DFT results

When CuHgSe2 [P3m1] is calculated with GGA-PBEsol, the cell volume per atom is 23.7 Å^3/atom.

We ran PET-OMat-S (machine-learned potential) on PtCr5 [Cmmm] and found that its formation energy per atom is 0.06 eV/atom.

When SnSi6C7 [R3m] is calculated with PET-OMAD-S (machine-learned potential), the Voigt–Reuss–Hill shear modulus is 149.0 GPa, the VRH Young's modulus is 357.1 GPa, the C11 is 418.3 GPa, the C12 is 109.1 GPa, the C13 is 58.69 GPa and the C33 is 487.7 GPa.

We ran MACE-MPA-0+D3(BJ) (machine-learned potential) on orthorhombic copper germanate ((001) in-plane biaxial strain of +0.5%) (remark: not the ground state; without LO-TO splitting) and found that its highest phonon wavenumber at q = 0 (without LO–TO splitting) is 708 1/cm. In experiments on unstrained CuGeO3 (orthorhombic, Pmma), the highest zone-centre phonon is 880 cm⁻¹ (powder, 300 K, FT-Raman spectroscopy).

When GaCdCuS3 [Cm] is calculated with HSE, the electron effective mass m* is 0.17 m_0.

We ran optB88-vdW on SnPd4Y2Si3 [Amm2] and found that its density of states within about 0.2 eV of the Fermi energy is 0.449 states/eV per atom.

We ran PBEsol+D3(BJ) on vacancy-ordered double perovskite cesium hexabromotellurate and found that its electron effective mass m* is 0.29 m_0.

When LaSc4 [I4/mmm] (+2.4% uniaxial strain along [001]) is calculated with SevenNet-l3i5 (machine-learned potential) (remark: without LO-TO splitting), the highest phonon wavenumber at q = 0 (without LO–TO splitting) is 169 1/cm.

We ran HSE on Y4Au3Li [P4/mmm] (-1.2% biaxial strain in the (001) plane) and found that its calculated energy gap is 0.00 eV.

We ran PET-OMAD-S (machine-learned potential) on MgBaAs2 [P-6m2] (remark: without LO-TO splitting) and found that its highest phonon wavenumber at q = 0 (without LO–TO splitting) is 230 1/cm.

When In4AlPSb4 [I-4m2] is calculated with HSE (remark: doubtful: it includes the strain energy of another functional's geometry), the formation energy per atom is -0.23 eV/atom.

When Al5P3As2 [C2] is calculated with MACE-MPA-0 (machine-learned potential), the Debye characteristic temperature from elastic data is 454.3 K.

We ran N12 on Mo3Ta [P4/nmm] and found that its density of states within about 0.2 eV of the Fermi energy is 0.439 states/eV per atom.

When Cs4Br3I [Cmmm] is calculated with LC-ωPBE, the cell volume per atom is 51.6 Å^3/atom.

We ran PBEsol+U on MnBa2O3 [Immm] (using the Sr2MnO3 cell parameters) and found that its net magnetization is 0.60 Bohr magnetons per atom.

When Ga2Ta3B2 [Immm] is calculated with GAM, the cell volume per atom is 13.0 Å^3/atom.

We ran GGA-PBEsol on Zn2MgSe2Te [Cmc2_1] and found that its minimum optical phonon frequency ω_min at the Γ point (imaginary modes negative) is 41.92 1/cm, its κl,avg (300 K) is 7.906 W m⁻¹ K⁻¹ and its average lattice thermal conductivity of the isotopically pure crystal at 300 K is 8.160 W m⁻¹ K⁻¹.

When IrPbCsH6 [P3m1] is calculated with HSE, the calculated smallest direct gap is 3.143 eV.

When Na3InI2Cl4 [P-1] (+3% biaxial strain in the (001) plane) is calculated with PET-OMAD-S+D3(BJ) (machine-learned potential) (remark: without LO-TO splitting), the highest phonon wavenumber at q = 0 (without LO–TO splitting) is 228 1/cm.

When hcp calcium [P6_3/mmc] is calculated with WC, the density of states within about 0.4 eV of the Fermi energy is 1.472 states/eV per atom.

We ran r²SCAN on Ba4GeP [P4/mmm] (remark: doubtful) and found that its 300 K lattice-scattering resistivity in the basal plane is 93.58 micro-ohm cm, its phonon-limited electrical resistivity ρc at 300 K is 107.0 micro-ohm cm, its EPC constant λ is 0.302 and its electron mean free path at 300 K is 4.160 nm.

We ran optB88-vdW on Sn2SSe [I4_1/amd] and found that its calculated energy gap is 0.00 eV.

We ran WC on Ag2CaGe2 [I4/mmm] (ε_[110] = +2%, uniaxial) and found that its density of states within about 0.2 eV of the Fermi energy is 0.293 states/eV per atom, its strain energy Es is 1.443 meV per atom and its σ (uniaxial, tension positive) is 1.110 GPa.

We ran SCAN on Ga2Zr3Nb [Fmm2] (remark: doubtful: it includes the strain energy of another functional's geometry) and found that its formation energy per atom is -0.51 eV/atom.